Q: What does DFT-PBEsol give for LiAg2Cl3 in Cmmm (remark: doubtful: it relaxed to a cell whose proportions differ from the given one's by over 8%)?
A: The ΔE_f is -0.88 eV atom⁻¹.

Q: What does DFT (r2SCAN) give for Ti5Mo4Al in P4/mmm?
A: The atomic volume is 15.9 A^3/atom.

Q: What does DFT (LDA) give for HfCd in P4/nmm (on the lattice of HfAg)?
A: The mean density of states in a window of roughly ±0.2 eV centred on E_F is 0.733 states/eV per atom and the Fermi velocity averaged over the Fermi surface is 3.867 10⁵ m/s.

Q: What does r2SCAN+D3(BJ) give for In3Te4 in R-3m (+3% uniaxial strain along [0001])?
A: The mean density of states in a window of roughly ±0.2 eV centred on E_F is 0.189 states/eV per atom, the strain energy E_s is 2.482 meV atom⁻¹ and the applied uniaxial stress (σ > 0 for tension) is 0.798 GPa.

Task: estimate the PET-MAD-S 1.6 (machine-learned potential) result for Bi2Se3 in P31c (ε_biax = -1% in the (10-10) plane).
Answer: atomic volume 30.6 A^3/atom
When unstrained Bi2Se3 (R-3m) is measured, the volume is 28.38 Å³/atom (diffraction).

Task: estimate the AK13 result for BaNiO2 in Cmcm.
Answer: electron effective mass m* 2.00 m_0

Q: What does PET-OMAD-S (machine-learned potential) give for Pb3SSe2 in C2/c?
A: The bulk modulus B is 49 GPa.

Q: What does PET-OMat-S (machine-learned potential) give for ZnAuSb in P6_3mc?
A: The atomic volume is 22.3 A^3/atom.

Task: estimate the r2SCAN+D3(BJ) result for C8H20AsLiO4 in C2/c (pressure: 9 GPa).
Answer: atomic volume 6.5 A^3/atom

Task: estimate the DFT-PBEsol result for YCu2BiO2Se2 in Cmm2 (pressure: 10 GPa).
Answer: atomic volume 14.9 A^3/atom

Q: What does SevenNet-0 (machine-learned potential) give for TaMoIr2Co4 in Amm2 (remark: without LO-TO splitting)?
A: The ω_max(Γ) is 212 cm^-1.

Task: estimate the LAK result for TiCu2Al in P4/mmm.
Answer: calculated band gap 0.00 eV